Calculated properties

rock-salt titanium mononitride in Fm-3m, No. 225 was studied in DFT-PBE, where its DOS within ~0.4 eV of E_F equals 0.395 states/eV per atom.

Ti2WSi6(001) surface in C222, No. 21 (6.5-Å-thick slab) was studied in DFT-PBEsol, where its surface energy per unit area equals 2.19 J/m^2.

A neutral P antisite on the Al site (P_Al) (site 2 of 5) in GaAl5PAs5 in P3m1, No. 156 (36-atom supercell, elemental reference states) was studied in SevenNet-l3i5 (machine-learned potential), where its defect formation enthalpy ΔH_f equals 1.07 eV.

Within DFT-r2SCAN, CaCd2C3N6 in C2/m, No. 12 is found to have a computed band-gap energy of 3.09 eV.

When bulk TiRu (B2, Pm-3m) is measured, the band gap is 0 eV (a metal, no gap). Within DFT (LDA), B2 TiRu(110) surface in Pm-3m, No. 221 (6.5-Å-thick slab) is found to have a computed band-gap energy of 0.00 eV.

When NbCo2 (Fd-3m) is measured, the volume is 12.95 Å³/atom (diffraction). NbCo2 in I41/amd, No. 141 was studied in MACE-MPA-0 (machine-learned potential), where its cell volume per atom equals 12.8 Å³/atom.

Within DFT-r2SCAN, In4PN3 in P-43m, No. 215 is found to have a heat of formation of -0.02 eV per atom.

zinc-blende aluminium phosphide(110) surface (9.7-Å-thick slab) was studied in DFT-r2SCAN, where its VBM depth below vacuum equals 6.00 eV.

Within revPBE, Cu2Al3 in P-3m1, No. 164 (remark: doubtful: it includes the strain energy of another functional's geometry) is found to have a heat of formation of -0.15 eV per atom.

Mg6Te5Se in P31m, No. 157 was studied in r2SCAN+D3(BJ), where its computed band-gap energy equals 3.07 eV.

L12 TiNi3 in Pm-3m, No. 221 was studied in DFT-PBEsol (remark: doubtful), where its DOS within ~0.4 eV of E_F equals 0.275 states/eV per atom.

Si4CGe3 in Amm2 was studied in DFT-PBE, where its cell length a equals 3.755 Å, its b equals 7.532 Å and its cell parameter along the c axis equals 10.64 Å.